Simulation summary

Q: What does rev-vdW-DF2 give for ReMoS3Te in P3m1, No. 156?
A: The mean atomic volume is 19 Å3/atom.

Task: estimate the vdW-DF3-opt2 result for Au2Ga2Te3Se in C2.
Answer: E_form -0.2 eV atom⁻¹

Q: What does r2SCAN+D3(BJ)-ATM give for GeAsSe in Pnna (-1.5% biaxial strain in the (001) plane)?
A: The computed lowest direct band-gap energy E_dir is 2.051 eV.

Task: estimate the r²SCAN result for Bi4O7 in P-1, No. 2 (under biaxial strain of +2% in the (001) plane).
Answer: mean atomic volume 16 Å3/atom
Experimentally, unstrained Bi4O7 (P-1) has a volume of 15.47 Å³/atom (diffraction).

Task: estimate the r²SCAN result for SrCa3Cl4Br4 in Cm, No. 8.
Answer: E_form -2.6 eV atom⁻¹

Q: What does HSE06 give for Ag5In in P-6m2, No. 187?
A: The E_form is 0.0 eV atom⁻¹.

Q: What does r²SCAN give for MgS in F-43m, No. 216?
A: The highest phonon frequency at q = 0 for the cell used in the calculation is 338.9 cm⁻¹.

Q: What does PBEsol give for Y2SbO2 in I4/mmm?
A: The C33 is 125.0 GPa, the C44 is 24.82 GPa, the Hill-averaged Poisson ratio is 0.291, the longitudinal acoustic velocity (polycrystalline average) is 4.766 km/s, the polycrystalline shear wave velocity is 2.589 km/s and the Debye temperature derived from elastic moduli is 322.0 K.

Task: estimate the r²SCAN result for CsCl-type PdAl (+2.4% (001) biaxial strain, out-of-plane dimension fixed).
Answer: frequency of the lowest Γ-point optical mode (negative values denote imaginary frequencies) 207.2 cm⁻¹

Q: What does TM give for Mo2RuNi in Pmmm, No. 47?
A: The mean atomic volume is 14 Å3/atom.

Task: estimate the r2SCAN+D3(BJ) result for InAl5N6 in P31m, No. 157.
Answer: εs 9

Q: What does MACE-MPA-0 (machine-learned potential) give for MgInZr8Ag2 in I4/mmm, No. 139?
A: The mean atomic volume is 22 Å3/atom.

Q: What does LDA give for Mg2Pd2Al in Immm (+0.5% uniaxial strain along [001])?
A: The electronic density of states near the Fermi level (within about 0.2 eV) is 0.362 states/eV per atom, the energy difference ΔE with respect to the unstrained lattice is 0.085 meV atom⁻¹ and the uniaxial tensile stress (negative in compression) is 0.442 GPa.

Q: What does LDA give for Zr2AlO in P63/mmc (remark: doubtful: it includes the strain energy of another functional's geometry)?
A: The E_form is -1.7 eV atom⁻¹.

Task: estimate the PBEsol result for Mg2Hg4Se3S3 in P1, No. 1 (remark: doubtful: it relaxed to a cell whose proportions differ from the given one's by over 8%).
Answer: directional harmonic mean hole mass ⟨1/mh*⟩⁻¹ 0.105 m₀, Voigt–Reuss–Hill shear modulus 15.19 GPa, E_VRH 41.64 GPa, highest phonon frequency at q = 0 for the cell used in the calculation 342.0 cm⁻¹, mixing energy relative to MgHg2S3 and MgHg2Se3 in the Imm2 structure -4.125 meV atom⁻¹ and Hill-averaged Poisson ratio 0.371

Task: estimate the PBEsol result for TiV2MoO6 in R3, No. 146.
Answer: mean atomic volume 10 Å3/atom

Q: What does r²SCAN give for BeMg4S5 in I-4m2?
A: The frequency of the lowest Γ-point optical mode (negative values denote imaginary frequencies) is 78.69 cm⁻¹, the average high-frequency dielectric constant is 3.979, the directionally averaged long-wavelength refractive index is 1.995 and the birefringence n∥ − n⊥ relative to the optic axis is -0.012.

Task: estimate the LDA result for GaAlB2As4 in Amm2, No. 38.
Answer: computed lowest direct band-gap energy E_dir 0.764 eV

Q: What does PET-OMat-S (machine-learned potential) give for Mg3N2 in R-3c, No. 167 (at 16 GPa)?
A: The average κL at 300 K is 16.61 W m⁻¹ K⁻¹, the κL perpendicular to c at 300 K is 15.86 W m⁻¹ K⁻¹, the c-axis κ_lat at 300 K is 18.10 W m⁻¹ K⁻¹ and the isotropic average of the lattice thermal conductivity tensor at 300 K in the absence of isotopic disorder is 17.20 W m⁻¹ K⁻¹.

Task: estimate the vdW-DF-cx result for ordered PbGe0.5Sn0.5 in P3m1, No. 156.
Answer: electronic density of states near the Fermi level (within about 0.2 eV) 0.225 states/eV per atom

Q: What does PET-OMAD-S (machine-learned potential) give for BaRhAl6 in P4/mmm (remark: without LO-TO splitting)?
A: The ω_max(Γ) is 355 cm⁻¹.

Task: estimate the r²SCAN result for Ba2MgInZn2Ga4 in C222.
Answer: mass per unit volume 5.768 g/cc, mean nearest-neighbour (NN) spacing 2.838 Å, lattice constant a 6.471 Å, length of lattice vector b 11.30 Å, lattice constant c 6.485 Å and average bond length from Mg to its 4 closest atoms 2.742 Å

Task: estimate the PET-MAD-S 1.6+D3(BJ) (machine-learned potential) result for MgCd2S2Se in Imm2, No. 44 (at 2 GPa).
Answer: mean atomic volume 24 Å3/atom

Q: What does r²SCAN give for MnCuPt8 in P4/m, No. 83 (remark: not the ground state)?
A: The mean atomic volume is 15 Å3/atom.

Task: estimate the rVV10 result for As2TeSeCl2 in P-1, No. 2.
Answer: E_form -0.4 eV atom⁻¹

Task: estimate the PBEsol result for BaYCuSe3 in Cmcm, No. 63 (under biaxial strain of -1% in the (001) plane) (remark: without LO-TO splitting).
Answer: ω_max(Γ) 207 cm⁻¹

Task: estimate the PET-OMat-S+D3(BJ) (machine-learned potential) result for ZrTiS4Br4 in C2.
Answer: bulk modulus B 23 GPa

Task: estimate the SevenNet-0 (machine-learned potential) result for WRu2Ni in I4/mmm, No. 139.
Answer: C44 87.22 GPa, Hill-averaged Poisson ratio 0.412, longitudinal acoustic velocity (polycrystalline average) 5.152 km/s, polycrystalline shear wave velocity 1.991 km/s and Debye temperature derived from elastic moduli 280.9 K

Task: estimate the r²SCAN result for CaBiO3 in R3 (at 10 GPa).
Answer: (V − V0)/V0 -8.557 %

Task: estimate the PBEsol result for MgSnN2 in I-42d, No. 122.
Answer: mean atomic volume 14 Å3/atom

Q: What does r²SCAN give for C2NbMo3 in P-3m1?
A: The E_form is -0.3 eV atom⁻¹.

Q: What does GFN1-xTB (tight binding) give for tetragonal PtS (remark: doubtful: it relaxed to a cell whose proportions differ from the given one's by over 8%; without LO-TO splitting)?
A: The ω_max(Γ) is 370 cm⁻¹.